At the r2SCAN0 level, Dy2Sn2O7 (space group Fd-3m) (remark: without LO-TO splitting) shows a highest-frequency Γ mode without LO–TO splitting of 788 cm-1.

According to r2SCAN+U, monoclinic TiV3O9 (space group Cc) (remark: without LO-TO splitting) has a highest-frequency Γ mode without LO–TO splitting of 1009 cm-1.

At the r2SCAN0 level, pyrite-type MgTe2 (space group Pa-3) (remark: without LO-TO splitting) shows a highest-frequency Γ mode without LO–TO splitting of 220 cm-1.

According to r2SCAN+rVV10, monoclinic Ge2TeS2 (space group Cc) (remark: without LO-TO splitting) has a highest-frequency Γ mode without LO–TO splitting of 410 cm-1.

According to r2SCAN+U, LiV2O5 (space group Pmn21) (remark: without LO-TO splitting) has a highest-frequency Γ mode without LO–TO splitting of 1027 cm-1. As measured, LiV2O5 (orthorhombic layered, Pnma) has a highest zone-centre phonon of 989 cm⁻¹ (single crystal, polarized micro-Raman).

At the PBE0 level, orthorhombic K2Cd2Ge2O7 (space group C222_1) (remark: without LO-TO splitting) shows a highest-frequency Γ mode without LO–TO splitting of 856 cm-1.

According to PBE0, orthorhombic perovskite YScO3 (remark: without LO-TO splitting) has a highest-frequency Γ mode without LO–TO splitting of 674 cm-1.

At the r2SCANh level, triclinic BaGa2SiS6 (space group P1) (remark: without LO-TO splitting) shows a highest-frequency Γ mode without LO–TO splitting of 547 cm-1.

According to HSEsol, CuAu-I ordered InGaAs2 (space group P-4m2) (remark: without LO-TO splitting) has a highest-frequency Γ mode without LO–TO splitting of 253 cm-1.

According to r2SCAN+U, olivine MgNiSiO4 (remark: without LO-TO splitting) has a highest-frequency Γ mode without LO–TO splitting of 981 cm-1.

According to r2SCANh, orthorhombic Li5ReN4 (space group Pmmn) (remark: without LO-TO splitting) has a highest-frequency Γ mode without LO–TO splitting of 983 cm-1.

According to r2SCANh, tetragonal Al2SiSe (space group I-42d) (remark: without LO-TO splitting) has a highest-frequency Γ mode without LO–TO splitting of 480 cm-1.

At the r2SCAN+rVV10 level, KCd2Br5 (space group P21/m) (remark: without LO-TO splitting) shows a highest-frequency Γ mode without LO–TO splitting of 223 cm-1.

According to DFT (r2SCAN), rhombohedral Sr6YAl(BO3)6 (space group R-3) (remark: without LO-TO splitting) has a highest-frequency Γ mode without LO–TO splitting of 1338 cm-1.

According to r2SCANh, InAl2P3 (space group Cc) (remark: without LO-TO splitting) has a highest-frequency Γ mode without LO–TO splitting of 447 cm-1.

At the r2SCANh level, orthorhombic Ti3GeO8 (space group C222) (remark: without LO-TO splitting) shows a highest-frequency Γ mode without LO–TO splitting of 845 cm-1.

According to r2SCANh, beta-NaFeO2-type LiInSe2 (remark: without LO-TO splitting) has a highest-frequency Γ mode without LO–TO splitting of 346 cm-1.

According to DFT (r2SCAN), Ca3Al3N5 (space group P-1) (remark: without LO-TO splitting) has a highest-frequency Γ mode without LO–TO splitting of 843 cm-1.

According to DFT (r2SCAN), BiZn2VO6 (space group P-1) (remark: without LO-TO splitting) has a highest-frequency Γ mode without LO–TO splitting of 878 cm-1.

At the r2SCANh level, Ag4HgGe2S7 (space group Cc) (remark: without LO-TO splitting) shows a highest-frequency Γ mode without LO–TO splitting of 426 cm-1.

According to HSEsol, tetragonal Ca5Se4S (space group I-4m2) (remark: without LO-TO splitting) has a highest-frequency Γ mode without LO–TO splitting of 291 cm-1.

At the r2SCAN+U level, monoclinic Gd2Mo3O12 (remark: without LO-TO splitting) shows a highest-frequency Γ mode without LO–TO splitting of 930 cm-1.

According to DFT (r2SCAN), ilmenite-type MgGeO3 (space group R-3) (remark: without LO-TO splitting) has a highest-frequency Γ mode without LO–TO splitting of 714 cm-1. In the lab, it shows a highest zone-centre phonon of 719 cm⁻¹ (powder, 293 K, Raman spectroscopy).

At the DFT (r2SCAN) level, cubic HfOS (space group P2_13) (remark: without LO-TO splitting) shows a highest-frequency Γ mode without LO–TO splitting of 599 cm-1.